Computed values

Formula & Space group & Case & Functional & Result & expt. \\
\hline
CsPt$_{3}$In$_{4}$ & P4/mmm & spin-restricted & DFT-r2SCAN & E$_{f}$ -0.4 eV atom⁻¹ & - \\
Li$_{2}$BaSnS$_{4}$ & I$\bar{4}$2m & - & DFT-HSE06 & theoretical smallest direct band-gap energy E$_{g}$,dir 3.59 eV & band gap 3.07 eV (powder) \\
Pt2GaI7 & I41 & - & r2SCAN+D4 & mass per unit volume 5.75 g/cc; ΔE vs. competing phases 80 meV/atom & - \\
GdCl$_{2}$ & R3m & - & HSE06+D3 & E$_{f}$ -2.3 eV atom⁻¹ & - \\
Ca$_{4}$AgPSe$_{2}$ & Cmmm & - & DFT-r2SCAN & E$_{f}$ -1.5 eV atom⁻¹ & - \\
Tl$_{2}$HgSnSe$_{4}$ & I$\bar{4}$2m & - & r2SCAN+rVV10 & magnetization M 0.0 μ_B/atom & - \\
YTiF$_{6}$ & Immm & - & r2SCAN+U & E$_{f}$ -4.0 eV atom⁻¹ & - \\
CoMnCrO$_{4}$ & Imma & - & r2SCAN+U & theoretical smallest direct band-gap energy E$_{g}$,dir 0.78 eV & - \\
K$_{2}$LiCoH$_{6}$ & Fm$\bar{3}$m & - & DFT-r2SCAN & V/N 11 Å³ per atom & - \\
hexagonal perovskite RbNiCl$_{3}$ & - & - & DFT-r2SCAN & E$_{f}$ -1.6 eV atom⁻¹ & - \\
Li$_{5}$TmMg$_{2}$Ir$_{2}$ & R$\bar{3}$m & - & DFT-PBE & mass per unit volume 5.85 g/cc; ΔE vs. competing phases 46 meV/atom; electronic density of states at the Fermi level N(E$_{F}$) 0.39 per eV per atom & - \\
CONBr & Cmc21 & - & HSE06+D3 & V/N 19 Å³ per atom & - \\